DFT results

orthorhombic NiCo3SiGe(100) (space group Pmn21), d_slab = 3.7 Å by hybrid DFT (HSE06) → calculated band gap 0.0 eV
4H-Ag (space group P63/mmc) by DFT (r2SCAN) → a-axis lattice constant 2.899 Å, cell parameter along the c axis 9.510 Å; vs experiment: a = 2.886, c = 10 Å (diffraction)
orthorhombic manganese chromium tungsten oxide (MnCr2WO8) (space group Cmmm), neutral vacant Cr site (VCr), 24-site supercell by DFT (r2SCAN) (remark: not the ground state) → near-Fermi-level density of states (DOS, window half-width ≈ 0.4 eV) 0.202 states/eV per atom, spin polarization P close to the Fermi level 98.67 %, net μ_spin per cell 12 μ_B, maximum atom-resolved spin moment 2.759 μ_B
LaRuGe3 (space group I4mm), As substituting for Ge (5-fold site), 1 in 15 by DFT (r2SCAN) → a-axis lattice constant 4.429 Å, cell parameter along the c axis 10.20 Å, mean shortest interatomic distance from the doping site 2.357 Å, relative change in volume per atom 0.300 %